Within rigid-ion Morse (force field), SrCaTi₂O₆ (Cmmm) (ε_biax = -1% in the (001) plane) is found to have a volume per atom of 11.6 Å³ per atom. Within PET-MAD-S 1.6 (machine-learned potential), Ta₃Ge₄Si₂ (C222) (+2% strain along the [001] axis, no transverse cell relaxation) is found to have an energy difference ΔE with respect to the unstrained lattice of 6.575 meV atom⁻¹ and a uniaxial stress σ (positive in tension) of 6.670 GPa. Experiment gives unstrained InN (P63mc) a volume of 15.39 Å³/atom (diffraction). Within DFT (PBEsol), wurtzite indium nitride (ε_biax = +1% in the (0001) plane) is found to have a volume per atom of 15.6 Å³ per atom. Within PBEsol+D3, SnGeSi₂O₈ (P321) (P321-ordered, unlike-pair fraction 0%) (remark: doubtful: it includes the strain energy of another functional's geometry) is found to have a configurational energy (P3 ordering taken as zero) of 9.397 meV atom⁻¹. Si₅GeN₈ (Pm) (under uniaxial strain of -1.2% in the [010] direction) was studied in DFT (LDA), where its m_e* equals 0.72 m_e. Within PW91, FeRu (Pm-3m) is found to have an elastic Debye temperature θ_D of 429.2 K. Within SevenNet-0 (machine-learned potential), TaNSe (P2₁/c) (remark: doubtful: it relaxed to a cell whose proportions differ from the given one's by over 8%) is found to have a formation energy of -0.72 eV atom⁻¹. Within PET-OMat-S (machine-learned potential), La₂AuCoSb₄ (P-4m2) (ε_biax = -0.75% in the (001) plane) is found to have a volume per atom of 25.6 Å³ per atom. AlB2-type YB2 (P6/mmm) (-3% uniaxial strain along [11-20]) was studied in DFT (PBEsol) (remark: without LO-TO splitting), where its top zone-centre optical mode equals 690 cm-1. GeSi2O6 (C2) (-2% uniaxial strain along [001]) was studied in PET-OMAD-S (machine-learned potential), where its volume per atom equals 13.0 Å³ per atom. Within revPBE, HfZr2O6 (Immm) (remark: doubtful: it includes the strain energy of another functional's geometry) is found to have a formation energy of -3.24 eV atom⁻¹. Experiment gives MgO (Fm-3m) a volume of 9.35 Å³/atom (300 K, diffraction). MgO (R-3m) was studied in WC, where its volume per atom equals 9.6 Å³ per atom. Within DFT (PBE), InAu7O4 (C2/m) is found to have a Voigt–Reuss–Hill shear modulus of 5.42 GPa, a VRH Young's modulus of 15.84 GPa, a ν (Hill average) of 0.460, a polycrystalline P-wave velocity of 2.557 km s⁻¹ and a S-wave velocity of the polycrystalline material of 0.697 km s⁻¹. Experiment gives GaP (P63mc) a band gap of 2.19 eV (nanostructure, film, 10 K, photoluminescence excitation). wurtzite GaP (P63mc) (+1.2% shear strain between [11-20] and [0001]) was studied in HSE06@PBE, where its theoretical bandgap energy equals 2.03 eV. Within GW (G0W0 from PBE), CdZn₃S₃Se (R3m) is found to have a theoretical minimum direct band gap of 2.419 eV. HfZrC₂ (P4/mmm) was studied in PW91, where its N(E) within ~0.2 eV of E_F equals 0.139 states/eV per atom. As measured, Li3AlAs2Mo2O14 (P-1) has a = 5.213, b = 5.426, c = 9.474 Å (single crystal, 298 K, single-crystal X-ray diffraction, on the paper's own axes). Within DFT (PBE), Li₃AlAs₂Mo₂O₁₄ (P-1) is found to have a length of lattice vector a of 5.258 Å, a b of 5.483 Å, a lattice constant c of 9.589 Å, a ρ of 3.992 g cm⁻³ and a mean nearest-neighbor separation of 1.800 Å. Ta₃SnS₈ (Imm2) was studied in PBE+D3(BJ), where its ρ equals 6.496 g cm⁻³, its mean nearest-neighbor separation equals 2.482 Å, its length of lattice vector a equals 3.376 Å, its b equals 23.60 Å, its lattice constant c equals 5.891 Å and its mean distance between the tin site and the 6 closest atoms equals 2.599 Å. In₃GaP₄ (R3m) was studied in PBEsol+D3(BJ), where its volume per atom equals 23.8 Å³ per atom. Within PBEsol+U, a freestanding sheet of ZnH₂O₂ is found to have a theoretical minimum direct band gap of 2.563 eV. Within DFT (PBEsol), InGaAsSb (Pmm2) (-2.25% strain along the [010] axis, no transverse cell relaxation) is found to have a theoretical bandgap energy of 0.00 eV. Within rev-vdW-DF2, CdZnO₂ (P4/mmm) is found to have a ρ of 7.095 g cm⁻³, a mean nearest-neighbor separation of 2.122 Å, a length of lattice vector a of 3.976 Å, a lattice constant c of 3.106 Å and a mean distance between the zinc site and the 4 closest atoms of 1.988 Å. Measurements on BaZrO3 (cubic perovskite, Pm-3m) at ambient pressure find a smallest direct gap of 4.89 eV (UV-visible transmittance). Within HSE06@PBE, cubic barium zirconate (Pm-3m) (at 8 GPa, starting from the R3m structure) is found to have a theoretical minimum direct band gap of 5.332 eV. When Li3VO4 (Pmn21) is measured, a = 6.336, b = 5.456, c = 4.96 Å (powder X-ray diffraction, on the paper's own axes). Within DFT (PBEsol), βII-lithium orthovanadate (pressurized to 6 GPa) is found to have a length of lattice vector a of 6.185 Å, a b of 5.315 Å, a lattice constant c of 4.736 Å, a ρ of 2.896 g cm⁻³, a mean nearest-neighbor separation of 1.779 Å and a shortest V–X distance (X in the first shell) of 1.705 Å.